{"compound": "Be3CdTe4", "space_group": "Cm", "method": "PBE+D3(BJ)", "effective mass of electrons [m_e]": 0.39}
{"compound": "ordered Mg0.25Zn0.75O", "space_group": "Amm2", "method": "GGA-PBEsol", "atomic volume [A^3/atom]": 12.4}
{"compound": "copper(I) sulfide (Cu2S)", "space_group": "P4_32_12", "system": "+0.5% [110] uniaxial strain", "method": "r²SCAN", "average Poisson strain [%]": -0.206}
{"compound": "ordered Mg0.5Hg0.5Cl2", "space_group": "P-4m2", "system": "4 GPa", "method": "PET-OMat-S+D3(BJ) (machine-learned potential)", "atomic volume [A^3/atom]": 22.1}
{"compound": "MgZnO2", "space_group": "P4/mmm", "system": "-1.5% uniaxial strain along [100]", "expt.": "MgZnO2 (alloy, P63mc): band gap 4.5 eV (film)", "method": "rSCAN", "calculated lowest direct bandgap [eV]": 3.676}
{"compound": "AlGaIn2O6", "space_group": "P-6m2", "method": "r²SCAN", "bulk elastic modulus [GPa]": 203}
{"compound": "C5Si3Ti2", "space_group": "R3m", "system": "+2.4% (0001) biaxial strain", "method": "rSCAN", "remark": "doubtful", "effective mass of electrons [m_e]": 0.78}
{"compound": "S2SeTi3", "space_group": "P-6m2", "system": "+1% [0001] uniaxial strain", "method": "GGA-PBE", "cell parameter a [Å]": 3.307, "lattice constant c [Å]": 9.947, "ρ_calc [g/cm^3]": 5.052, "⟨d_NN⟩ [Å]": 2.510, "minimum first-shell distance around S [Å]": 2.490, "longest S–X distance (X = first-shell neighbor) [Å]": 2.501}